ordered Cd$_{0.5}$Zn$_{0.5}$S$_{0.5}$Se$_{0.5}$ [P3m1], (0001) plane strained biaxially by -1.5% | PBE0 | calculated band gap: 2.44 eV [measured: Cd0.5Zn0.5S0.5Se0.5 (wurtzite, P63mc): band gap = 2.43 eV (film, 300 K, optical transmission)]
TiNi$_2$Ag [Fm$\bar{3}$m] | DFT (PBEsol) | volume: 13.0 Å³ per atom
In$_6$P$_2$As$_3$Sb [Cm] | GFN1-xTB (tight binding) | lowest optical phonon at the zone centre (negative if imaginary): -28.06 cm⁻¹
zabuyelite (Li2CO3) [C2/c], -1.5% biaxial strain in the (100) plane | PBE+D4 | volume: 9.8 Å³ per atom [measured: unstrained Li2CO3 (C2/c): volume = 9.74 Å³/atom (diffraction)]
ordered Hf$_{0.75}$Ti$_{0.25}$O$_2$ [C222], (001) plane strained biaxially by +2% | MACE-MPA-0+D3(BJ) (machine-learned potential) | volume: 13.7 Å³ per atom
CuCo$_3$ [R$\bar{3}$m] | EAM (force field) | shear modulus (Hill average): 60.85 GPa | Young's modulus (Hill average): 161.7 GPa | elastic constant C11: 267.4 GPa | elastic constant C12: 116.5 GPa | elastic constant C13: 90.18 GPa | elastic constant C33: 283.2 GPa
Sr$_2$FeBiO$_6$ [I4/mmm] | PBE+U | calculated gap between filled and empty bands at the mesh's k-points, which can be wider than the band gap (0 if under 0.1 eV): 0.32 eV
In2Ge2O5 [P-3m1] | DFT (PBE) (remark: doubtful: it includes the strain energy of another functional's geometry) | formation energy: -1.00 eV per atom
CaGeSn2O6 [P4/mmm] | DFT (PBE) | volume: 13.4 Å³ per atom
AsB$_3$O$_6$ [C2] | HSE06@PBE | calculated band gap: 6.20 eV
WS$_3$ [P4/nmm] | DFT (PBEsol) (remark: doubtful: it includes the strain energy of another functional's geometry) | formation energy: -0.02 eV per atom
MgCu$_3$S$_4$ [P4mm], under 16 GPa | PBE+D3(BJ) | density of states within about 0.2 eV of the Fermi level: 0.303 states/eV per atom